Calculated properties

At the Tersoff (force field) level, germanium (Ge) shows an atomic volume of 22.6 Å^3/atom. Measurements on it find a volume of 22.63 Å³/atom (diffraction).

At the HSE06 hybrid DFT level, Sr3Hg2Mg2P4 [P-3m1] shows an atomic volume of 24.7 Å^3/atom.